[PBEsol] Mg2CdSe3 [Cc]: formation energy per atom = -1.0 eV per atom
[HSE06+D3(BJ)] NbOFBr2 [C2] (remark: doubtful): electron effective mass m* = 5.42 m_0
[PBEsol] ZnCAs2 [R-3m]: mean atomic volume = 21 Å^3/atom
[PBEsol] BaCrNiAs2 [I-4m2]: mean atomic volume = 20 Å^3/atom
[AK13] CuIn3P2S2 [P-4m2]: electron effective mass m* = 0.17 m_0
[vdW-DF2] SrLaZn3In [P3m1]: formation energy per atom = -0.4 eV per atom
[PBEsol] YZn5 [P6/mmm]: ρ_ab (phonon-limited, 300 K) = 22.51 μΩ-cm, phonon-limited electrical resistivity ρ_c at 300 K = 13.96 μΩ-cm, EPC constant λ = 0.419, electron MFP at 300 K = 8.067 nm
[r2SCAN] nickel orthovanadate [P-1] (remark: without LO-TO splitting): highest Γ-point phonon frequency = 920 cm^-1; vs measured: Ni3V2O8 (orthorhombic Kagome-staircase, Cmce): highest zone-centre phonon 885 cm⁻¹ (powder, 300 K, FTIR transmission)
[HSE12] Ag2ZnSiO4 [Pc], +0.5% axial strain in the [001] direction: computed minimum vertical band gap = 2.817 eV, energy difference ΔE with respect to the unstrained lattice = 0.067 meV atom⁻¹, uniaxial stress (+ tensile, − compressive) = 0.358 GPa
[HSE06] HfV4W [F-43m]: mean density of states in a window of roughly ±0.2 eV centred on E_F = 1.232 states/eV per atom, elastic stiffness c11 = 127.2 GPa, elastic stiffness c12 = 251.1 GPa, elastic stiffness c44 = 27.28 GPa
[r2SCAN] Hg4SeSPo2 [I-4]: mean atomic volume = 33 Å^3/atom
[LDA] Ga2SeS [P3m1], +1% axial strain in the [1-100] direction: energy difference ΔE with respect to the unstrained lattice = 0.629 meV atom⁻¹, uniaxial stress (+ tensile, − compressive) = 0.968 GPa
[PET-OMAD-S (machine-learned potential)] HfIrAgSn [I-4m2] (remark: doubtful: it relaxed to a cell whose proportions differ from the given one's by over 8%): frequency of the lowest Γ-point optical mode (negative values denote imaginary frequencies) = 80.61 cm^-1
[PET-OMAD-S (machine-learned potential)] Mg2CdZnTe4 [Pmm2] (remark: without LO-TO splitting): highest Γ-point phonon frequency = 261 cm^-1
[HSE06] LaAuZnP2 [P3m1]: computed minimum vertical band gap = 0.662 eV
[N12] Y2Ir2Ag [Immm]: mean density of states in a window of roughly ±0.2 eV centred on E_F = 0.518 states/eV per atom
[r2SCAN] ScAl2CNO [R-3m], uniaxial [11-20] strain of +3%, laterally clamped: frequency of the lowest Γ-point optical mode (negative values denote imaginary frequencies) = 114.5 cm^-1
[PBEsol] NbCu2Zn3 [P4/mmm]: formation energy per atom = -0.1 eV per atom
[r2SCAN] Na2HgTe [Fm-3m]: m_h* (harmonic average over directions) = 0.278 m_0
[MACE-MPA-0 (machine-learned potential)] L12 FePd3: mean atomic volume = 15 Å^3/atom
[rev-vdW-DF2] Sr3Mg2CoO6 [C2]: magnetic moment per atom = 0.2 μ_B/atom
[HSE06] niobium oxide phosphate [P4/nmm], lattice parameters set to NbAsO5 values: computed minimum vertical band gap = 4.899 eV
[MACE-MPA-0 (machine-learned potential)] Sr2Cu [Fm-3m]: frequency of the lowest Γ-point optical mode (negative values denote imaginary frequencies) = 93.26 cm^-1
[r2SCAN] Ca3SnPb2Se6 [C2/m]: average distance from Pb to its 6 nearest neighbors = 3.037 angstrom, average distance from Sn to its 6 nearest neighbors = 2.992 angstrom
[PET-MAD-S 1.6 (machine-learned potential)] La2C2P4ClF [Pm]: polycrystalline shear modulus in the Voigt-Reuss-Hill approximation = 15.28 GPa, Young's modulus E in the Hill approximation = 41.04 GPa, Poisson's ratio (Hill) = 0.343, polycrystalline longitudinal elastic wave velocity v_l = 4.222 km s⁻¹, polycrystalline transverse sound velocity = 2.064 km s⁻¹, elastic Debye temperature θ_D = 245.5 K
[HSE06] BaBe2As2 [I4/mmm] (remark: doubtful: it includes the strain energy of another functional's geometry): formation energy per atom = -0.8 eV per atom
[PET-MAD-S 1.6 (machine-learned potential)] Al7PAs4Sb2 [R3m]: K_0 = 63 GPa
[OFR2] LaW2Si2C [P4/mmm]: formation energy per atom = -0.5 eV per atom
[HSE06] C3Si7 [R3m] (remark: doubtful: this method may have relaxed the cell to another structure than the given one): computed bandgap = 0.0 eV
[PET-OMat-S (machine-learned potential)] Sn3Pb6Si [R3m]: mean atomic volume = 39 Å^3/atom
[MACE-MPA-0 (machine-learned potential)] W3Fe5 [P4/mmm]: elastic stiffness c44 = 110.3 GPa, Poisson's ratio (Hill) = 0.356, polycrystalline longitudinal elastic wave velocity v_l = 4.640 km s⁻¹, polycrystalline transverse sound velocity = 2.192 km s⁻¹, elastic Debye temperature θ_D = 312.6 K
[WC] Y2Co2RhGe [C2/m]: mean density of states in a window of roughly ±0.4 eV centred on E_F = 0.919 states/eV per atom